DFT results

Compound  Space group  System  observed  Method  Remark  Result
monoclinic Nb4W5  C2/m  -  -  r2SCAN  -  electronic density of states near the Fermi level (within about 0.2 eV) 0.527 states/eV per atom
hexagonal Ba6AlSbP  P-6  -  -  PET-OMat-S (machine-learned potential)  -  formation energy per atom -0.57 eV/atom
monoclinic Mg2Ni10As3P  C2  +1.5% (010) biaxial strain  -  WC  -  calculated Eg 0.00 eV
rhombohedral Cu2In2SnSb  R3m  -  -  PBEsol  -  lowest Γ-point phonon frequency excluding acoustic modes (imaginary reported as negative) 58.82 cm^-1
tetragonal Ba2AgAu4Sb3  P-4m2  +2.25% strain applied along the [110] axis  -  rSCAN  -  electronic density of states near the Fermi level (within about 0.2 eV) 0.269 states/eV per atom
Ta2NiSi3  Fmmm  -  -  PBEsol  -  formation energy per atom -0.27 eV/atom
tetragonal WRu4Ag3  I4/mmm  -  -  HSEsol  -  atomic volume 14.6 Å^3/atom
rhombohedral AuTaBr6  R-3  -  -  HSE06  -  a-axis lattice constant 6.737 Å; lattice constant c 18.30 Å; ρ 5.937 g/cm³; average nearest-neighbor distance 2.559 Å; shortest Ta–X distance (X in the first shell) 2.515 Å; distance from Ta to its farthest first-shell neighbor 2.515 Å
gamma-molybdenum monocarbide  P-6m2  -2% strain applied along the [1-100] axis  -  PBEsol+DMFT  -  maximum long-time d-shell magnetic moment in the paramagnetic phase 0.060 Bohr magnetons; largest instantaneous d-shell magnetic moment 1.702 Bohr magnetons; quasiparticle mass renormalization 1.061
orthorhombic Rb2Pt3S4  Fmmm  -  -  PBEsol  without LO-TO splitting  maximum zone-center phonon frequency (no LO-TO splitting) 391 cm^-1
trigonal Cs2PdTeO6  P-3m1  -  -  PET-OMAD-S (machine-learned potential)  -  compression modulus 32 GPa
MnFe3  R-3m  -1.2% uniaxial strain along [0001]  -  PET-OMat-S (machine-learned potential)  -  atomic volume 11.1 Å^3/atom
InAl2N2As  P3m1  -  -  PET-OMAD-S (machine-learned potential)  -  compression modulus 111 GPa
A15 V3Au  Pm-3n  -  V3Au (Pm-3m): volume = 15.57 Å³/atom (diffraction)  HSE03  -  atomic volume 14.0 Å^3/atom
Ba3NiNb2O9  P-3m1  -  -  PBEsol+DMFT  -  maximum long-time d-shell magnetic moment in the paramagnetic phase 1.868 Bohr magnetons; largest instantaneous d-shell magnetic moment 1.910 Bohr magnetons
monoclinic Sc5Pb4  C2/m  -  -  r2SCAN+SOC  -  formation energy per atom -0.51 eV/atom